Computed values

optPBE-vdW run on MnCo5Ga6 (space group Cmmm), on the lattice of MnCo5Al6 finished: density of states within about 0.4 eV of the Fermi level = 0.628 states/eV per atom, spin polarisation near the Fermi level = -27.17 %, largest spin moment on one atom = 1.102 μB
PBEsol run on Cr3S4 (space group R-3), at 8 GPa finished: density of states within about 0.4 eV of the Fermi level = 0.580 states/eV per atom
r²SCAN run on FeAu (space group R-3m), spins alternating (10-11) planes finished: density of states within about 0.4 eV of the Fermi level = 0.790 states/eV per atom, largest spin moment on one atom = 3.196 μB, energy relative to the ferromagnetic start = 102.5 meV per Fe atom [expt.: FeAu (P4/mmm): ordered moment 2.5 μB (film, for Fe)]
r²SCAN run on Sc4CoRh5Sn4 (space group Pm) (remark: doubtful: the average over energy may be far from the value at the Fermi level itself, and can even change the other way) finished: density of states within about 0.4 eV of the Fermi level = 0.431 states/eV per atom
TASK run on CaCoNiSi2 (space group P42/mmc) finished: density of states within about 0.4 eV of the Fermi level = 0.590 states/eV per atom
HSE06+D3(BJ) run on Pt5SSe4Te5 (space group P3m1), -0.5% (0001) biaxial strain finished: density of states within about 0.4 eV of the Fermi level = 0.307 states/eV per atom
PBEsol run on Y2FeCoGe4 (space group P1) finished: density of states within about 0.4 eV of the Fermi level = 0.559 states/eV per atom
AM05 run on SnSb (space group Pmna) finished: density of states within about 0.4 eV of the Fermi level = 0.486 states/eV per atom
LDA (VWN) run on NbSe2 (space group P63/mmc) finished: density of states within about 0.4 eV of the Fermi level = 0.631 states/eV per atom
r²SCAN run on TaHfC2 (space group C2/m), lattice parameters set to TaNbC2 values finished: density of states within about 0.4 eV of the Fermi level = 0.247 states/eV per atom
vdW-DF-cx run on TiRhCoTl (space group I-4m2) finished: density of states within about 0.4 eV of the Fermi level = 0.698 states/eV per atom, largest spin moment on one atom = 1.005 μB
PBEsol run on Fe2S3N (space group C2/m), C2/m order with 0% unlike pairs finished: density of states within about 0.4 eV of the Fermi level = 0.506 states/eV per atom, spin polarisation near the Fermi level = -37.58 %, largest spin moment on one atom = 1.231 μB, energy relative to the Pm order = 42.35 meV/atom